[DFT-PBEsol] cubic perovskite CsPbBr3, +1.5% shear strain between [001] and [110]: harmonic average of the effective mass of holes over crystal directions = 0.137 m_0, strain energy = 0.114 meV atom⁻¹, τ = 0.059 GPa [lab value: unstrained CsPbBr3 (Pnma): hole mass 0.24 m_e (single crystal, angle-resolved photoelectron spectroscopy)]
[PBEsol+D3(BJ)] trigonal ordered Cd0.5Zn0.5S0.5Se0.5 (P3m1, No. 156), +1.5% biaxial strain in the (0001) plane: harmonic average of the effective mass of holes over crystal directions = 0.288 m_0
[DFT (LDA)] AgYSTe (R3m): harmonic average of the effective mass of holes over crystal directions = 0.231 m_0
[r2SCAN+rVV10] hexagonal GaBN2 (P-62m, No. 189): harmonic average of the effective mass of holes over crystal directions = 1.178 m_0
[PBE+D3(BJ)] monoclinic CdSbSe3 (C2/m, No. 12) (remark: doubtful): harmonic average of the effective mass of holes over crystal directions = 0.290 m_0
[DFT-PBE] orthorhombic Ba2TiPbO6 (Amm2, No. 38): harmonic average of the effective mass of holes over crystal directions = 1.265 m_0
[DFT-PBE] rhombohedral InBiFe2O6 (R3, No. 146) (remark: doubtful): harmonic average of the effective mass of holes over crystal directions = 1.674 m_0
[DFT-PBE] trigonal Cd3BeSe3Te (P3m1, No. 156): harmonic average of the effective mass of holes over crystal directions = 0.253 m_0